Computed values

Formula  Space group  lab value  Method  Result
strontium zinc oxide (SrZnO2)  Pna2_1  -  r²SCAN  band gap pressure coefficient 23.2 meV/GPa; theoretical dE_g/d ln V -2.10 eV; theoretical slope of the minimum direct gap vs. ln(V/V0) -2.10 eV; B 90.5 GPa
Pb2WO5  C2/m  -  r²SCAN  band gap pressure coefficient -102 meV/GPa; theoretical dE_g/d ln V 3.40 eV; theoretical slope of the minimum direct gap vs. ln(V/V0) 0.83 eV; B 33.5 GPa
BaCaZnO3  Cmcm  -  r²SCAN  band gap pressure coefficient 73.3 meV/GPa; theoretical dE_g/d ln V -4.54 eV; theoretical slope of the minimum direct gap vs. ln(V/V0) -4.54 eV; B 61.9 GPa
C9H8Cl3NO2  P-1  -  r2SCAN+rVV10  band gap pressure coefficient -87.4 meV/GPa; theoretical dE_g/d ln V 1.10 eV; theoretical slope of the minimum direct gap vs. ln(V/V0) 1.08 eV; B 12.5 GPa
C8H6O2N2S4  P-1  -  r2SCAN+rVV10  band gap pressure coefficient -175 meV/GPa; theoretical dE_g/d ln V 2.32 eV; theoretical slope of the minimum direct gap vs. ln(V/V0) 2.20 eV; B 13.2 GPa
cubic barium calcium tungstate  -  -  r²SCAN  band gap pressure coefficient 13.0 meV/GPa; theoretical dE_g/d ln V -1.62 eV; theoretical slope of the minimum direct gap vs. ln(V/V0) -1.67 eV; B 125 GPa
La2WO4(TeO3)2  C2/c  -  r²SCAN  band gap pressure coefficient -23.9 meV/GPa; theoretical dE_g/d ln V 1.93 eV; theoretical slope of the minimum direct gap vs. ln(V/V0) 1.80 eV; B 80.8 GPa
Ag6TaVSe8  P-4m2  -  r2SCAN+rVV10  band gap pressure coefficient 26.5 meV/GPa; theoretical dE_g/d ln V -0.64 eV; B 24.0 GPa
distrontium germanide (Sr2Ge)  Fm-3m  -  r²SCAN  band gap pressure coefficient -43.1 meV/GPa; theoretical dE_g/d ln V 1.30 eV; theoretical slope of the minimum direct gap vs. ln(V/V0) 1.30 eV; B 30.1 GPa
h-magnesium oxide  -  MgO (Fm-3m): bulk modulus 163.1 GPa (experimental value quoted from Sinogeikin and Bass)  r²SCAN  band gap pressure coefficient 38.5 meV/GPa; theoretical dE_g/d ln V -5.30 eV; theoretical slope of the minimum direct gap vs. ln(V/V0) -5.30 eV; B 137 GPa
Ca2AuN  R3m  -  r²SCAN  band gap pressure coefficient -28.1 meV/GPa; theoretical dE_g/d ln V 1.72 eV; theoretical slope of the minimum direct gap vs. ln(V/V0) 2.20 eV; B 60.9 GPa
MnThSe3  Cmcm  -  r²SCAN  band gap pressure coefficient -32.3 meV/GPa; theoretical dE_g/d ln V 2.21 eV; theoretical slope of the minimum direct gap vs. ln(V/V0) 3.17 eV; d(log moment)/d(log volume) 0.22; B 68.5 GPa